Computed values

rock-salt SnSe in Fm-3m; rSCAN; cell volume per atom 27.1 A^3/atom; vs experimental value: volume = 27.27 Å³/atom (diffraction)
monoclinic FeTi2S2Se2 in No. 12, 20 GPa; GFN1-xTB (tight binding) (remark: doubtful: it relaxed to a cell whose proportions differ from the given one's by over 8%); cell volume per atom 13.4 A^3/atom
Ru2NiAl3 in Cmmm, -0.75% biaxial strain in the (001) plane; PBEsol; cell volume per atom 12.6 A^3/atom
trigonal WTaAl10 in No. 149; PBE; cell volume per atom 15.9 A^3/atom
FeSi-type RuSi in P213; PBEsol; cell volume per atom 12.9 A^3/atom
tetragonal Sn5MgO6 in No. 99, (001) in-plane biaxial strain of +1.6%; PET-OMat-S+D3(BJ) (machine-learned potential); cell volume per atom 17.3 A^3/atom
rhombohedral Pd3Au3Sb2 in No. 166; PBE; cell volume per atom 18.6 A^3/atom
AlB3N4 in Imm2, at 6 GPa; MACE-MPA-0+D3(BJ) (machine-learned potential); cell volume per atom 8.7 A^3/atom